DFT results

- MoP2 (Cmc2_1), Sb_P defect (4-fold site), 1 in 24: r²SCAN lattice constant a 3.170 Å, lattice constant b 11.28 Å, lattice constant c 5.044 Å, mean distance from the doped site to its nearest neighbour 2.400 Å, change in volume per atom 1.849 %
- Y2CoPtC (P4/mmm), Cu_Co defect, 1 in 6: r²SCAN lattice constant a 4.955 Å, lattice constant c 3.583 Å, mean distance from the doped site to its 2 nearest neighbours 1.845 Å, change in volume per atom 0.551 %
- SrHg3 (P63/mmc), Ba substituting for Sr, 1 in 6: r²SCAN lattice constant a 7.040 Å, lattice constant c 5.201 Å, mean distance from the doped site to its 12 nearest neighbours 3.530 Å, change in volume per atom 1.909 %
- LaPtIn3 (I4mm), Sn_In defect (9-fold site), 1 in 15: r²SCAN (remark: doubtful: the k-mesh, or the interpolation on it, may be too coarse) lattice constant a 4.579 Å, lattice constant c 11.89 Å
- CaAu5Ga (I-4m2): r²SCAN lattice constant a 7.133 Å, lattice constant c 5.272 Å, density 13.55 g/cm³, mean distance to the nearest neighbour 2.793 Å, mean distance from Ga to its 10 nearest neighbours 2.844 Å
- NaBa3NbO6 (R-3c): r²SCAN lattice constant a 10.30 Å, lattice constant c 11.92 Å; vs lab value: a = 10.266, c = 11.953 Å (Guinier-Simon X-ray powder diffraction)
- Mo3S3SeTe2 (Cm): r²SCAN+D3(BJ) lattice constant a 5.724 Å, lattice constant b 9.896 Å, lattice constant c 6.862 Å
- ordered Sn0.8Ge0.2S0.8Se1.2 (Cm): r²SCAN+D3(BJ) lattice constant a 22.90 Å, lattice constant b 3.717 Å, lattice constant c 8.865 Å, density 5.208 g/cm³, mean distance to the nearest neighbour 2.580 Å, β of the conventional cell 103.8 °
- wolframite-type FeMoO4: PBEsol lattice constant a 4.604 Å, lattice constant b 5.615 Å, lattice constant c 4.891 Å, density 5.669 g/cm³, mean distance to the nearest neighbour 1.876 Å, β of the conventional cell 90.47 °; vs lab value: FeMoO4 (β (MnMoO4 type, monoclinic), C2/m): density 4.368 g/cm³ (X-ray density)
- Hf2InN (R-3m), C substituting for N, 1 in 7: r²SCAN lattice constant a 3.230 Å, lattice constant c 22.37 Å, mean distance from the doped site to its 6 nearest neighbours 2.255 Å, change in volume per atom 0.526 %
- chalcopyrite AgGaSe2, Te_Ag defect, 1 in 8: r²SCAN lattice constant a 6.095 Å, lattice constant c 10.82 Å, mean distance from the doped site to its 4 nearest neighbours 2.898 Å, change in volume per atom 0.964 %
- Li2GeZrSe4 (P2/m), P_Se defect (next to 2 Ge, 3 Li and 1 Zr), 6.25% P: r²SCAN lattice constant a 6.713 Å, lattice constant b 3.864 Å, lattice constant c 6.829 Å, mean distance from the doped site to its 6 nearest neighbours 2.643 Å, change in volume per atom -1.035 %
- hexagonal PtSn, Fe_Pt defect, 1 in 16: r²SCAN lattice constant a 4.138 Å, lattice constant c 5.458 Å, mean distance from the doped site to its 8 nearest neighbours 2.715 Å, change in volume per atom -0.309 %
- ordered Sn0.4375Ge0.375Si0.1875 (P3m1), Sb_Sn defect (site 5 of 7), 1 in 21: r²SCAN lattice constant a 4.260 Å, lattice constant c 28.02 Å, mean distance from the doped site to its 4 nearest neighbours 2.721 Å, change in volume per atom 0.366 %
- La6IrCoPt2 (R3): r²SCAN lattice constant a 7.277 Å, lattice constant c 19.95 Å
- HfTiGe (P4/nmm): r²SCAN lattice constant a 3.796 Å, lattice constant c 7.349 Å
- FeCr2O4 (Cmcm): r²SCAN lattice constant a 2.872 Å, lattice constant b 9.428 Å, lattice constant c 9.791 Å
- ZnGaAsS (R3m), Sn_Ga defect, 1 in 13: r²SCAN lattice constant a 3.935 Å, lattice constant c 19.32 Å, mean distance from the doped site to its 4 nearest neighbours 2.584 Å, change in volume per atom 1.578 %
- Fe6AlGe (P-6m2), Co substituting for Fe (site 1 of 2), 1 in 18: r²SCAN lattice constant a 5.172 Å, lattice constant c 4.221 Å, mean distance from the doped site to its 12 nearest neighbours 2.569 Å, change in volume per atom -0.352 %
- rock-salt CrN, Au_Cr defect, 1 in 16: r²SCAN (remark: not the ground state) lattice constant a 4.218 Å, mean distance from the doped site to its 6 nearest neighbours 2.235 Å, change in volume per atom 2.604 %
- MoRh4Pt4 (I4/mmm): r²SCAN lattice constant a 8.194 Å, lattice constant c 3.894 Å, density 16.36 g/cm³, mean distance to the nearest neighbour 2.704 Å, shortest distance between two atoms 2.687 Å
- Ru4Ni (Immm): r²SCAN lattice constant a 2.669 Å, lattice constant b 3.705 Å, lattice constant c 13.15 Å, density 11.82 g/cm³, mean distance to the nearest neighbour 2.566 Å, shortest distance between two atoms 2.545 Å
- Ba2AgGa4Ge3 (C222): r²SCAN lattice constant a 6.628 Å, lattice constant b 6.645 Å, lattice constant c 10.43 Å
- Sr4IrO6 (R-3c), H substituting for O, 1 in 24: r²SCAN lattice constant a 9.756 Å, lattice constant c 11.87 Å, mean distance from the doped site to its nearest neighbour 1.656 Å, change in volume per atom -0.012 %
- TaPd (P4/nmm): PBEsol lattice constant a 3.279 Å, lattice constant c 5.995 Å
- Mn (I-43m), Ag substituting for Mn (site 4 of 4), 1 in 29: r²SCAN (remark: doubtful: the cells may be in different spin or electronic states, so their differences needn't come from the stated change) lattice constant a 9.222 Å, mean distance from the doped site to its 13 nearest neighbours 2.775 Å, change in volume per atom -5.637 %
- Sr5Ge3 (I4/mcm): r²SCAN lattice constant a 8.153 Å, lattice constant c 15.82 Å; vs lab value: a = 8.134, c = 15.771 Å (298 K, diffraction)
- GaAl2P3 (Pm): r²SCAN lattice constant a 6.700 Å, lattice constant b 3.869 Å, lattice constant c 9.475 Å
- BaAg2Sn2 (I4/mmm): r²SCAN lattice constant a 4.847 Å, lattice constant c 11.52 Å; vs lab value: a = 4.81, c = 11.35 Å (single crystal, single-crystal X-ray diffraction)
- Ba2TiSnO6 (Amm2): r²SCAN lattice constant a 8.070 Å, lattice constant b 5.795 Å, lattice constant c 5.821 Å
- Rb2NaMgF6 (I4/mmm), Cs_Rb defect, 1 in 6: r²SCAN lattice constant a 5.987 Å, lattice constant c 8.477 Å, mean distance from the doped site to its 12 nearest neighbours 3.025 Å, change in volume per atom 1.245 %
- Ca3UO6 (R-3): PBEsol lattice constant a 9.567 Å, lattice constant c 11.34 Å